First-principles data

[HSEsol] AgBaTe₃Y (space group Cmcm, #63): volume = 31.3 Å³/atom; vs measured: volume 31.42 Å³/atom (diffraction)
[r2SCAN+rVV10] Ac₂O₄Tc (space group I4/mmm, #139): net moment = 0.00 μB/atom
[r²SCAN] Co₂MnTa (space group P3m1, #156) (remark: the magnetic order is undecided): net moment = 1.25 μB/atom
[r²SCAN] Ni₂PSn (space group Pnma, #62): density = 7.65 g/cm³, energy above competing phases = -2 meV/atom, cohesive energy = 4.38 eV/atom, states at Fermi level = 0.30 per eV per atom
[r2SCAN+U+rVV10] AlFeO₄Sr (space group C2/m, #12): energy of formation = -2.64 eV/atom
[r²SCAN] CsF₆LiZr (space group P6₃22, #182): net moment = 0.00 μB/atom
[HSE06] Na₃O₄V (space group P2₁/m, #11): computed band gap = 5.39 eV
[rev-vdW-DF2] NaSbS2 (space group Pc): net moment = 0.00 μB/atom
[r2SCAN+rVV10] CoFe₂NiSe₈ (space group P2₁/c, #14): net moment = 0.00 μB/atom
[PBE] CoF₆Fe (space group R3̄, #148): density = 3.49 g/cm³, energy above competing phases = 4 meV/atom, cohesive energy = 4.08 eV/atom
[PBE] N₄OTi₅ (space group I4/m, #87): density = 5.35 g/cm³, cohesive energy = 6.94 eV/atom, states at Fermi level = 0.39 per eV per atom
[r²SCAN] F₃La (space group R3̄c, #167): energy of formation = -4.36 eV/atom; vs measured: F3La (P-3c1): formation enthalpy -1761 kJ/mol (298 K)
[r²SCAN] FeS₂Tl (space group C2/m, #12): energy of formation = -0.58 eV/atom
[r²SCAN] Ba₈O₂₄PdTe₅ (space group R3m, #160): lead of parallel spins over the best other order = -91 meV per magnetic atom
[r2SCAN+rVV10] Fe2SeS (space group P4mm): net moment = 0.00 μB/atom
[r²SCAN] Al₂MnTe₄ (space group Amm2, #38): largest atomic moment = 4.34 μB, magnetisation = 0.00 T, lead of parallel spins over the best other order = -41.3 meV per magnetic atom
[r²SCAN] NbO₄Tc (space group P2₁, #4): volume = 11.3 Å³/atom
[a learned potential, on a structure that the potential relaxed and DFT didn't] CsF₆NaZr (space group F4̄3m, #216): volume by a learned potential, on a structure that it relaxed and DFT didn't = 18.45 Å³ per atom, formation energy by a learned potential, on a structure that it relaxed and DFT didn't = -3.607 eV per atom, energy above rivals by a learned potential, on a structure that it relaxed and DFT didn't = 34 meV per atom
[r²SCAN] Tl4Cd3F12 (space group R-3m): net moment = 0.00 μB/atom
[r²SCAN] Gd₂NiSb₂ (space group P6₃mc, #186): energy of formation = -1.06 eV/atom
[r²SCAN] B₆ScTaZr (space group P6mm, #183): volume = 9.7 Å³/atom
[r2SCAN+U+rVV10] Cl₃W (space group Immm, #71): volume = 23.7 Å³/atom
[r²SCAN] AlMgPd₄Ti₄ (space group P4/mmm, #123): volume = 15.6 Å³/atom
[PBE] Pd3Ga (space group I4/mcm): density = 10.64 g/cm³, energy above competing phases = 12 meV/atom, cohesive energy = 3.92 eV/atom, states at Fermi level = 0.60 per eV per atom
[r²SCAN] CoRh₃ (space group P6₃/mmc, #194): volume = 13.2 Å³/atom
[LDA+U, by the generalised Bloch theorem] CaMn₂P₂ (space group P3̄m1, #164): gain of a spin spiral over the lowest collinear order, by the generalised Bloch theorem = 5.3 meV per magnetic atom, period of the spin spiral, by the generalised Bloch theorem = 14.0 Å
[r2SCAN+U] CsFeF4 (space group P4/mbm): volume = 16.6 Å³/atom
[r2SCAN+U] LiMg₂Mn₃O₈ (space group Cm, #8): volume = 10.2 Å³/atom
[r2SCAN+rVV10] K₃P₅Ru₄ (space group Cmcm, #63): energy of formation = -0.59 eV/atom
[r²SCAN] Ge₃LaY (space group Pmma, #51): density = 6.14 g/cm³, energy above competing phases = 37 meV/atom, cohesive energy = 4.76 eV/atom, states at Fermi level = 0.24 per eV per atom
[PBE] nevskite (BiSe): net moment = 0.00 μB/atom
[r²SCAN] La₂Mn₃O₃P₃Y (space group P4/nmm, #129): computed band gap = 0.72 eV